First-principles data

formula, space group, theory, compression modulus [GPa], lab value
Ta₃Cr₂Si₃B, P6₃/mcm, r2SCAN, 198, -
BaIrZn, P4/nmm, r2SCAN, 44, -
Ti₂V₂GaC₃, P6₃/mmc, r2SCAN, 214, -
gadolinium titanate pyrochlore, -, r2SCAN, 202, bulk modulus 176 GPa (high-pressure X-ray diffraction)